Computed values

[r2SCAN+rVV10] BaCaHgAs2 (I-4m2): V/N = 28 A^3/atom
[r2SCAN+U] RbFeO3 (P63/mmc): V/N = 15 A^3/atom
[r2SCAN+U] lanthanum nickel indium oxide (La2NiInO6) (P-1): V/N = 13 A^3/atom
[r2SCAN meta-GGA] GdBS3 (P-1): V/N = 21 A^3/atom
[r2SCAN+rVV10] sodium hydrogen sulfate (P2_1/c): V/N = 12 A^3/atom
[r2SCAN+U] barium cobalt fluoride (BaCoF6) (R-3m): V/N = 14 A^3/atom
[r2SCAN+rVV10] PbPdPtO6 (R3): V/N = 12 A^3/atom
[HSE06 hybrid DFT] calcium fluorosilicate (R-3): V/N = 15 A^3/atom
[GGA-PBE] NbNi4Sb (F-43m): V/N = 13 A^3/atom
[r2SCAN+rVV10] potassium barium gadolinium telluride (KBa2GdTe4) (Fmm2): V/N = 40 A^3/atom
[r2SCAN+rVV10] lanthanum silver cadmium antimonide (LaAgCdSb2) (P3m1): V/N = 28 A^3/atom
[r2SCAN+rVV10] cubic perovskite YbCsF3: V/N = 19 A^3/atom
[r2SCAN+U] FeSr2SbO6 (C2/m): V/N = 12 A^3/atom
[r2SCAN+U] cobalt hexafluorozirconate (Pmmm): V/N = 17 A^3/atom; vs experiment: CoZrF6 (R-3): volume 15.07 Å³/atom (diffraction)
[HSE06 hybrid DFT] MgPuO2(OH)4·2H2O (I4): V/N = 9 A^3/atom
[r2SCAN+D4] YAgOS (P4/nmm): V/N = 17 A^3/atom
[r2SCAN+U] A-site-ordered perovskite Fe4Cu3LuO12: V/N = 10 A^3/atom; vs experiment: volume 9.74 Å³/atom (300 K, diffraction)
[HSEsol] β-copper mercury iodide: V/N = 32 A^3/atom; vs experiment: volume 32.45 Å³/atom (diffraction)
[r2SCAN+U] Mn2Fe5O12 (P1): V/N = 10 A^3/atom
[GGA-PBEsol] iron monoantimonide (P6_3/mmc): V/N = 17 A^3/atom
[r2SCAN meta-GGA] lead lutetium titanium oxide (PbLu2TiO6) (P2_1/m): V/N = 14 A^3/atom
[rev-vdW-DF2] LaHCl (R-3m): V/N = 22 A^3/atom
[r2SCAN+U] cesium vanadium trichloride (P6_3/mmc): V/N = 28 A^3/atom; vs experiment: volume 26.79 Å³/atom (diffraction)
[r2SCAN meta-GGA] Li4Ga3H16B (Pm): V/N = 10 A^3/atom
[r2SCAN+rVV10] Gd4C2Cl5 (Immm): V/N = 21 A^3/atom
[r2SCAN meta-GGA] CsCuHfS3 (Cmcm): V/N = 24 A^3/atom
[GGA-PBE] TaReOs intermetallic (Ama2): V/N = 16 A^3/atom
[r2SCAN meta-GGA] strontium copper germanide (SrCu2Ge2) (I4/mmm): V/N = 18 A^3/atom
[HSEsol] KCaBi intermetallic (F-43m): V/N = 40 A^3/atom
[r2SCAN+rVV10] KCdAlSb2 (Cmme): V/N = 30 A^3/atom
[r2SCAN+U] yttrium manganese oxide (YMn7O12) (Im-3): V/N = 10 A^3/atom
[r2SCAN meta-GGA] aluminum tantalate (P2/c): V/N = 10 A^3/atom; vs experiment: AlTaO4 (C2/m): volume 11.73 Å³/atom (diffraction)